Computed values

We ran PW91 on half-Heusler ScNiBi and found that its shear modulus (VRH average) is 53.41 GPa, its Hill Young's modulus E$_H$ is 133.9 GPa, its C11 is 167.3 GPa, its C12 is 52.09 GPa and its C44 is 50.77 GPa.

When cubic NiPt [Pm-3m] is calculated with SCAN, the mean atomic volume is 12.6 Å³ per atom.

In experiments on BaZr0.5Sn0.5O3 (alloy, Pm-3m), the band gap is 4.2 eV (UV-vis diffuse reflectance at room temperature). When Ba2ZrSnO6 [Fm-3m] is calculated with hybrid DFT (HSE06), the calculated direct band gap is 5.454 eV.

We ran DFT-PBE on a sheet of ZnIn$_2$S$_4$ (zinc thioindate) (biaxially strained in plane by +2.4%) (remark: without LO-TO splitting) and found that its highest-frequency Γ mode without LO–TO splitting is 354 1/cm.

We ran PET-MAD-S 1.6 (machine-learned potential) on a sheet of HfSSe (biaxially strained in plane by -0.5%) and found that its lowest zone-center optical phonon frequency (negative if imaginary) is 116.6 1/cm.

We ran MACE-MPA-0 (machine-learned potential) on hexagonal CdGa$_2$SnO$_6$ [P-6m2] and found that its heat of formation is -1.36 eV/atom.

When orthorhombic ordered Zr$_{0.5}$Hf$_{0.5}$C [Pmmn] is calculated with MACE-MPA-0 (machine-learned potential), the heat of formation is -0.95 eV/atom.

When Sn2PbSi5 [Cmm2] is calculated with GFN1-xTB (tight binding), the mean atomic volume is 25.6 Å³ per atom.